First-principles data

Crystal	Space group	System	Method	Remark	IP [eV]	observed
tantalum(V) oxide	Cmmm	(010) surface, 13.1 Å film	r²SCAN	-	5.87	-
Ca$_{4}$CTeI$_{2}$	C2/m	(010) surface, 10.4 Å film	PBE	-	2.89	-
rhombohedral tungsten disulphide	-	isolated sheet, 3 layers	r2SCAN+rVV10	doubtful	5.19	WS2 (R3m): ionisation energy 5.74 eV (film, 1 layer)
InGaP2	P3m1	(11-20) surface, 8.0 Å film	HSE06	-	5.83	-
AlGaO$_{3}$	R-3	(0001) surface, 8.8 Å film	PBE0@PBE	-	8.35	-
Zn$_{3}$Hg$_{2}$S$_{5}$	R3m	(11-20) surface, 7.8 Å film	r²SCAN	-	6.07	-
In$_{6}$Te$_{3}$SeS$_{2}$	-	isolated sheet	PBE0@PBE	doubtful	6.35	-
ZrHf$_{3}$S$_{5}$Se$_{3}$	Pm	isolated sheet, 2 layers	r2SCAN+rVV10	-	6.24	-
CdInAlS4	-	neutral S vacancy (next to 3 Cd and 1 In) in a sheet, 28-atom cell	r2SCAN+D4	doubtful	5.13	-
SiO2	-	(001) film, about 7 Å thick, with S for the outermost O	PBE+D3	-	7.06	-
CuLiS	P6$_{3}$/mmc	(11-20) surface, 5.8 Å film	revPBE+D3(BJ)	-	5.14	-
VNbO$_{5}$	Cm	(010) surface, 7.4 Å film	r²SCAN	-	7.31	-
CdCl2-type CoCl2	R-3m	sheet, 1 layer	PBEsol0	-	8.65	-
skippenite (Bi$_{2}$Se$_{2}$Te)	-	isolated sheet, 1 layer	LDA	-	6.11	-
ZnMgO$_{2}$	R-3m	(11-20) surface, 6.1 Å film	LDA	-	5.26	-
Bi$_{5}$SbTe$_{9}$	Cm	isolated sheet, 2 layers	PBE+D3(BJ)	-	4.90	-
Mo$_{4}$Se$_{5}$S$_{3}$	Cm	isolated sheet, 1 layer	rev-vdW-DF2	doubtful	5.64	-
MgSnSTe	R3m	(11-20) surface, 14.2 Å film	LDA	-	4.74	-
BiSbSTe2	R3m	sheet, 3 layers	PBE+D3(BJ)	doubtful	4.06	-
zinc blende indium(III) nitride	-	(110) surface, 3.6 Å film	LDA	-	5.83	-
AlInPAs	P3m1	(11-20) surface, 10.3 Å film	PBE	-	5.22	-
GeSb$_{2}$S$_{2}$Te$_{2}$	R3m	isolated sheet, 1 layer	rev-vdW-DF2	doubtful	4.56	-
silicon phosphide	-	isolated sheet	LDA	-	6.05	-
La$_{4}$N$_{2}$S$_{3}$	Pnnm	(100) surface, 13.6 Å film	PBE	doubtful: the cells may differ in a second way, such as a distortion that only some of them made, so their differences needn't come from the stated change	2.95	-
PbFBr	P4/nmm	(100) surface, 10.4 Å film	PBEsol	-	6.11	-
boron nitride	P-6m2	isolated sheet, 1 layer	vdW-DF-cx	-	5.91	-
zinc-blende AlAs	F-43m	(110) surface, 12.2 Å film	PBE	-	5.32	AlAs (F-43m): ionisation energy 6 eV
4H-tin(IV) sulfide	-	isolated sheet, 1 layer	r2SCAN+rVV10	-	7.08	SnS2 (P-3m1): ionisation energy 6.44 eV (single crystal, 300 K, slight surface contamination, possible band bending, XPS)
gallium(III) phosphide	-	(110) surface, 15.6 Å film	PBE	-	5.32	ionisation energy 5.98 eV (single crystal, (110) face, 1x1 surface)
rock salt strontium telluride	Fm-3m	(110) surface, 18.7 Å film	PBE	-	4.14	-
HgZnMgTe$_{3}$	Imm2	(100) surface, 11.2 Å film	PBE	-	5.13	-
SnSi$_{2}$	P3m1	(11-20) surface, 8.3 Å film, hydrogen-capped	PBE	-	4.67	-